Calculated properties

Crystal & Space group & Theory & Result & lab value \\
\hline
Sr2LaAl2O7 & I4/mmm & r2SCAN & saturation magnetization 0.081 T; spin polarization at the Fermi level -96 % & - \\
Cs2CdU3S8 & R3m & r2SCAN+rVV10 & saturation magnetization 0.15 T & - \\
Br₂Ce₂Se & R-3m & r2SCAN+rVV10 & saturation magnetization 0.18 T; spin polarization at the Fermi level 57 % & - \\
MgMn₂Zr₃ & P4/mmm & r2SCAN & saturation magnetization 0.50 T; spin polarization at the Fermi level 17 % & - \\
Ca₅Rh₂Sb & I4/mcm & r2SCAN & saturation magnetization 0.026 T; spin polarization at the Fermi level 15 % & - \\
Co₄MnTi₅ & P4/mmm & r2SCAN & saturation magnetization 0.25 T; spin polarization at the Fermi level 56 % & - \\
KFeNbTe3 & P21/m & r2SCAN+rVV10 & saturation magnetization 0.14 T; spin polarization at the Fermi level 48 % & - \\
Co₉HfMn₂ & R-3m & r2SCAN & saturation magnetization 1.74 T; spin polarization at the Fermi level -67 % & - \\
K₃O₈P₂Yb & C2/m & r2SCAN & saturation magnetization 0.056 T & K3O8P2Yb (P21/m): saturation moment per atom = 0.1304 μB (powder, in a saturating field, 1.8 K, saturation of M(H) at 5-7 T) \\
K3PaTi2Te6 & C2/m & r2SCAN+rVV10 & saturation magnetization 0.12 T; spin polarization at the Fermi level 100 % & - \\
Co₂GaSe₄ & Fd-3m & r2SCAN & saturation magnetization 0.088 T; spin polarization at the Fermi level 100 % & - \\
Ag₂O₆RuSr₂ & C2/m & r2SCAN & saturation magnetization 0.12 T; spin polarization at the Fermi level 98 % & - \\
O₄VZr & I4₁md & r2SCAN+U & saturation magnetization 0.17 T & - \\
CrO₁₂Pu₃Rb₂ & C2/m & r2SCAN & saturation magnetization 0.31 T & - \\
UI3Cl & C2/m & r2SCAN+rVV10 & saturation magnetization 0.12 T & - \\
Fe2Pt3Cu2 & Cmmm & r2SCAN & saturation magnetization 0.90 T; spin polarization at the Fermi level -42 % & - \\
Li₃Pu₃S₈Sn & R-3m & r2SCAN & saturation magnetization 0.52 T; spin polarization at the Fermi level 88 % & - \\
CsMgTiBr6 & C2 & r2SCAN+U+rVV10 & saturation magnetization 0.036 T & - \\
C₂₄H₄₀CoN₂Si₂ & P-1 & r2SCAN+rVV10 & saturation magnetization 0.019 T & - \\
As₃Ni₄S₄Se & R3 & r2SCAN & saturation magnetization 0.060 T; spin polarization at the Fermi level -32 % & - \\
Mn₂TiV & P4/mmm & r2SCAN & saturation magnetization 0.21 T; spin polarization at the Fermi level -67 % & - \\
CaCuMnTe₃ & P2₁/m & r2SCAN+rVV10 & saturation magnetization 0.32 T; spin polarization at the Fermi level 62 % & - \\
Cu₂Sb₃U₃ & P6₃/mmc & r2SCAN & saturation magnetization 0.51 T; spin polarization at the Fermi level 65 % & - \\
Ni₄PdY & F-43m & r2SCAN & saturation magnetization 0.28 T; spin polarization at the Fermi level -55 % & - \\